DFT results

DFT-r2SCAN gives SnAlF5 (space group P4) a theoretical density of 4.06 g/cc, an energy above the convex hull of competing phases of 39 meV atom⁻¹ and a cohesive energy (E_coh) of 4.81 eV atom⁻¹.
DFT (LDA) predicts that Sn3Cd3Lu2 (space group Fmmm) has an enthalpy of formation of -0.40 eV atom⁻¹.
DFT-HSE06 gives MoTi3Y2O12 (space group P-1) a theoretical direct band gap of 3.55 eV.
HSE06 with spin-orbit coupling predicts that GeAsSe (space group P-3m1) has a HSE06+SOC band gap of 0.06 eV and an E_inv (HSE06, negative for inverted bands) of -0.55 eV.
DFT-r2SCAN gives Sr6Na20P3 (space group P-3) a cell volume per atom of 40.1 A^3/atom.
Experimentally, NaBF4 (Cmcm) has a volume of 12.11 Å³/atom (diffraction). DFT-r2SCAN predicts that NaBF4 (space group Pnma) has a cell volume per atom of 11.2 A^3/atom.
G0W0 with the Bethe-Salpeter equation (from r²SCAN) predicts that ThTeO5 (space group C2/c) has an energy of the lowest-lying direct excitonic state at the G₀W₀+BSE level of 4.26 eV and a theoretical excitonic binding energy entering the optical bandgap of 0.56 eV.
DFT-PBEsol predicts that Ba2ZnAlGe2 (space group P3m1) has a logarithmic average phonon frequency ω_log of 8.7 meV, a defect-free London length λ_L of 135 nm, a ξ_0 (clean limit) of 40 nm, a superconducting gap variation over the Fermi surface of 49 % and a λ_ep⟨(ħω)²⟩ of 122 meV².
DFT-r2SCAN gives NiYGe3 (space group Cmmm) an enthalpy of formation of -0.61 eV atom⁻¹.
DFT-r2SCAN gives hexagonal InGaO3 (space group P63/mmc) a static dielectric constant used in the polaron calculation of 11.8.
r²SCAN with independent particles and HSE06's gap, where absorption reaches 1 per μm predicts that AgLuSe2 (space group P-421m) (gap: HSE06, wavelength: 589, thickness: 500) has a photon energy at α = 1 × 10⁴ cm⁻¹ of 2.43 eV.
DFT-HSE06 predicts that Zn3SbBr3 (space group Pm) has a theoretical band-gap energy of 1.53 eV.
DFT-r2SCAN gives pyroxene-type GaBiO3 a fractional contribution of intermode tunnelling to κ_ph at T = 300 K from the phonon Boltzmann equation in r2SCAN of 16 %, a ratio of maximum to minimum directional lattice thermal conductivity at 300 K from the Boltzmann transport equation with the r2SCAN functional of 2.24, a smallest principal value of the lattice thermal conductivity tensor at 300 K from the Boltzmann transport equation with r²SCAN of 1.76 W m⁻¹ K⁻¹, a mean relative phonon linewidth at 300 K (BTE, r2SCAN) of 2.8 %, a lattice thermal conductivity along the most conductive direction at 300 K (BTE, r2SCAN) of 3.96 W m⁻¹ K⁻¹ and a thermal-conductivity-weighted median phonon mean free path at 300 K from r2SCAN BTE calculations of 11.0 nm.
DFT-r2SCAN predicts that Nb9CsS18 (space group P-6m2) has an enthalpy of formation of -1.28 eV atom⁻¹.
DFT-r2SCAN gives CaNa5GeSb (space group P-6m2) a cell volume per atom of 28.4 A^3/atom.
r²SCAN+rVV10 with independent particles and HSE06's gap predicts that Au3KTe2 (space group P-3m1) has an ion-clamped dielectric constant within the independent-particle approximation (IPA) of 8.29, a spread in the absorption edge across light polarizations of 0.60 eV, a theoretical maximum solar cell efficiency for a film 30 nm thick of 7.4 % and an optical absorption coefficient α at 589 nm of 8.63 per μm.
DFT-r2SCAN gives CrVB4 (space group R3m) an enthalpy of formation of -0.50 eV atom⁻¹.
DFT-r2SCAN predicts that ScTiAl6 (space group Fm-3m) has a magnetic moment per atom of 0.00 Bohr magnetons per atom.
DFT-r2SCAN gives GaCsO2 (space group C2/c) an enthalpy of formation of -1.91 eV atom⁻¹.
Boltzmann equation in PET-MAD, on a structure that the potential relaxed and DFT didn't predicts that TaAgB2O6 (space group R-3) (temperature: 300) has an orientationally averaged κ_ph at T = 300 K from the BTE with MLIP force constants of 3.80 W m⁻¹ K⁻¹, a largest principal value of the lattice thermal conductivity tensor at 300 K (machine learning interatomic potential, phonon BTE) of 4.69 W m⁻¹ K⁻¹, a MLIP-BTE phonon thermal conductivity at 300 K, minimised over all directions of 2.02 W m⁻¹ K⁻¹, a lattice thermal conductivity anisotropy ratio κ_max/κ_min at 300 K (BTE, machine-learned potential) of 2.33, a κ_L,avg (300 K, isotopically pure, BTE, MLIP) of 3.83 W m⁻¹ K⁻¹ and a mean frequency-normalised phonon linewidth at 300 K from MLIP-based Boltzmann transport of 2.1 %.
PBEsol, quasi-harmonic to first order predicts that Mo2HfPa (space group Fm-3m) has an α_L (directional mean, 300 K, PBEsol) of 9.1 ppm/°C, an average linear thermal expansion coefficient from 300 to 1000 K calculated with PBEsol of 9.6 ppm/°C and a PBEsol Grüneisen parameter γ at 300 K of 2.05.
DFT (LDA) predicts that PdSb3As3P (space group Pm-3m) has an enthalpy of formation of 0.06 eV atom⁻¹.
DFT-r2SCAN gives Al3Rh4Mg (space group Im-3m) a minimum over directions of the r2SCAN phonon-limited resistivity ρ at 300 K of 2.72 uOhm cm, a resistivity anisotropy ρ_max/ρ_min (r2SCAN) of 1, a Ziman resistivity ρ_e-ph at T = 77 K of 0.29 uOhm cm, a phonon-limited (1/ρ)(dρ/dT) at T = 300 K from r2SCAN of 0.40 % per K, a Drude relaxation time at 300 K (r2SCAN) of 71.4 fs and a r2SCAN plasma frequency of 5.02 eV.
vdW-DF3-opt2 gives PbBiTeI3 (space group P3m1) a theoretical density of 6.44 g/cc and an energy above the convex hull of competing phases of 6 meV atom⁻¹.